Computed values

Compound  Space group  Case  Theory  Remark  Result  experiment
rock-salt YS  Fm-3m  -  optB88-vdW  -  mean atomic volume 21.2 Å³ per atom  volume = 20.65 Å³/atom (diffraction)
tetragonal PtV  P4/mmm, No. 123  in the unit cell of PtMn  DFT-PBEsol  -  D(E) averaged from about 0.4 eV below to about 0.4 eV above E_F 0.981 states/eV per atom  -
BiSbSe2Te  -  atomically thin sheet, uniaxial strain of +4% parallel to the shortest primitive vector  DFT-HSE06  doubtful  valence band maximum below the vacuum level 5.97 eV  -
monoclinic Bi3SbSeTe5  Cm, No. 8  biaxially strained by +2% in the (100) plane, cell otherwise fixed  HSE06@PBE  -  calculated E_g^dir 0.419 eV  -
trigonal InSc3Al2N6  P3m1, No. 156  -  BLYP  -  hole effective mass m_h* harmonically averaged over directions 0.921 m_0  -
Cs2AgInBr6  P4/mmm  -  DFT-PBEsol  -  mean atomic volume 32.9 Å³ per atom  -
t-Te  -  -  AM05  -  C44 44.83 GPa; polycrystalline Poisson's ratio ν (Hill average) 0.214; longitudinal wave speed c_L in a polycrystal 3.093 km s⁻¹; transverse elastic wave velocity in the polycrystal 1.866 km s⁻¹; Debye temperature from elastic constants 193.0 K  C44 = 31.8 GPa (single crystal), Poisson's ratio = 0.33 (hexagonal), longitudinal speed of sound = 2610 m/s, transverse speed of sound = 1.41 km/s (polycrystal, 98% dense, ultrasonic pulse-echo), Debye temperature = 153 K (low temperature limit)
cubic perovskite KTaO3  -  -  PBE0@PBE  -  calculated E_g^dir 5.193 eV  smallest direct gap = 4.15 eV (295 K, spectroscopic ellipsometry)